Simulation summary

r2SCAN predicts that orthorhombic NaNb2O4 (Pmm2) has an atomic volume of 13 Å3/atom.

Quantum ESPRESSO (PBE, charged gate) predicts that CH3|Ge4|CH3 with 5.5×10¹² holes per cm² has a ΔEg (Stark) of -28 meV and a gate bias (VG) of 0.613 V.

HSE06 gives orthorhombic Na2GeS3 (Cmc21) a theoretical Eg^dir of 3.67 eV.

r2SCAN+rVV10 predicts that La4In (I4/m) has a net magnetization of 0.0 μB/atom.

PBEsol interface line-up with HSE06 oxide band edges predicts that WC/HfO2 (2.6 nm)/SiO2 (0.7 nm) with 2 Re in the contact plane has a WF_eff of 4.48 eV.

PBE predicts that TaC on 1.8 nm HfO2 and 0.7 nm SiO2, oxygen plane with 3 N has a W_sep of 6.47 J m-2.

BEEF-vdW, with faces that a learned potential relaxed and DFT didn't predicts that rhombohedral LiCuTa2S4 (R-3m) has an E_f (5 nm NP, from slabs relaxed by MLIP, not DFT) of -0.833 eV atom⁻¹.

r2SCAN+rVV10 gives the (0001) surface of brucite Mg(OH)2 (P-3m1) an ionization potential of 4.7 eV.

r2SCAN+rVV10 predicts that cubic LiPdTe (F-43m) has a net magnetization of 0.0 μB/atom.

RPBE against the same mixture gives Y8N7 (Fm-3m) (compare: mixture) a RPBE energy relative to the mixture of competing phases of 10 meV atom⁻¹.

HSE06+D3 predicts that monoclinic BeSnI4 (Cm) has a theoretical Eg^dir of 2.68 eV, a density ρ of 4.87 g/cc and a decomposition energy (negative if stable) of 56 meV atom⁻¹.

PBE gives trigonal CsTi3S6(0001) (P-31m) an E_vac − EF of 1.9 eV.

r2SCAN gives B1 gadolinium mononitride an atomic volume of 15 Å3/atom. When it is measured, the volume is 15.62 Å³/atom (diffraction).

HSE06+D3 gives rhombohedral NbBrCl (R-3) a net magnetization of 0.1 μB/atom.

r2SCAN gives cubic SrCaAl4 (F-43m) a net magnetization of 0.0 μB/atom.

r2SCAN gives monoclinic BiScO4 (P2/c) a density ρ of 6.97 g/cc, a decomposition energy (negative if stable) of 23 meV atom⁻¹ and a cohesive energy of 5.08 eV atom⁻¹.

r2SCAN+rVV10 predicts that triclinic RbBi2Br7 (P-1) has an E_f of -1.1 eV atom⁻¹.

Our DFT code (r2SCAN) predicts that Ge in Si(001) under −4% strain exposed to H at Δμ_H = −0.4 eV has a surface free energy γs of 0.723 J m-2, a Δμ at which the surface clears of -1.03 eV, a distance from a phase boundary of 0.29 eV and a segregation energy (E_segr) of -0.0281 eV.

r2SCAN+rVV10 gives rhombohedral YAlO3 (yttrium monoaluminate) (R-3c) an energy gain upon hole self-trapping of 0.47 eV and an energy of the self-trapped hole level above the valence band maximum of 1.47 eV.

Our DFT code (r2SCAN) predicts that GaAs grown in a hydrogen ambient (10^−4 bar, 800 °C, anion share 0.7) with Mg at a doping level of 10^18.1 cm⁻³ and given a post-growth anneal at 600 °C has a log10 of the p-type carrier density in 1/cm³ of 18.07, a log10 of the compensating charge density in e/cm³ of 13.54 and a supersaturation (μ − μ_sat) of -0.602 eV.

r2SCAN predicts that Mg2Ir5GeB2 (P4/mbm) has an E_f of -0.5 eV atom⁻¹.

r2SCAN predicts that the (001) surface of YTa5Ru4 (P4/mmm) has a γ_surf of 1.4 J m-2.

the study of adsorption in HSE06 (starting from r2SCAN+rVV10's structures) predicts that rhombohedral ErLuCl6(01-12) (R-3) has an adsorption energy E_ads of CO calculated with the HSE06 hybrid functional of -0.47 eV.

r2SCAN predicts that D8m pentatungsten trisilicide(321) has a γ_surf of 2.6 J m-2.